Computed values

scheelite ScVO4, Cu_V defect, 1 of 10 replaced; HSE06; unit-cell parameter a: 4.863 Å; c lattice constant: 10.61 Å; ⟨dNN⟩ (dopant site, 4-fold coordination): 1.873 Å; lattice volume change on a per-atom basis: 0.771 %
Sc2PbHfO6 (R3), Cd_Sc defect (site 2 of 2), 1 of 8 replaced; PBEsol; substitution energy E_sub: 7.4 eV
Fe5Co4Ge (1 0 0) (C2/m), slab thickness = 11.5 Å; PBEsol+DMFT; largest persistent d-electron local moment in the paramagnet: 2.753 μB; max. d-shell μ_inst: 2.901 μB
NbW4Mo (Cmm2), (010) surface, 13.4 Å film; r2SCAN; electronic DOS in a window of about ±0.2 eV centered on the Fermi energy: 0.595 states/eV per atom
Ra2TeH2, (101) film, about 8 Å thick (on the ordered crystal's own axes); HSE12s; conduction band minimum below the vacuum level: 0.8 eV
BaNiO3 (P63mc), Cr substituting for Ni, 1 in 6; GW (G0W0@r2SCAN); calculated energy gap between occupied and unoccupied states: 1.708 eV
MnSe (P4/nmm), Sb_Mn defect, 1 of 16 replaced; LDA (remark: doubtful: it includes the strain energy of another functional's geometry); substitution energy E_sub: 2.4 eV
Ni3Sn (P6_3/mmc), Li_Ni defect, 1 of 18 replaced; HSE06; substitution energy E_sub: -0.3 eV
Hf2S3Se (P21/m), sheet, 2 layers; MGGAC; conduction band minimum below the vacuum level: 5.2 eV
wurtzite-stannite Cu2CdSiS4, Ge_Cd defect, 1 of 4 replaced; PBEsol; substitution energy E_sub: 1.3 eV
CrPd6Zn (Pmmm), Ni substituting for Zn, 1 in 4; SevenNet-0 (machine-learned potential); substitution energy E_sub: 1.6 eV
TiWN (I41md), (110) surface, 4.5 Å film; LDA; electronic DOS in a window of about ±0.2 eV centered on the Fermi energy: 0.960 states/eV per atom
BaSe3 (0 0 1) (Cmcm), slab thickness = 14.6 Å; HSE06; calculated lowest direct band-gap energy E_dir: 1.380 eV [measured: bulk BaSe3 (P-421m): smallest direct gap 1.7 eV (powder, optical absorption edge)]
Bi2SeSCl2 (Pmc21); r2SCAN+D4; hole effective mass (harmonic mean over directions): 1.586 m_e
Hf6NbC4N3 (Cm), V_N[0] defect (site 2 of 3), 42-atom simulation cell, with respect to the elemental phases; PBEsol (remark: doubtful); defect formation energy: 2.5 eV
WAl4 (Cm), Ga substituting for Al (site 4 of 7), 1 in 24; r2SCAN; unit-cell parameter a: 5.242 Å; lattice parameter b: 17.70 Å; c lattice constant: 5.205 Å; ⟨dNN⟩ (dopant site, 10-fold coordination): 2.779 Å; lattice volume change on a per-atom basis: 0.133 %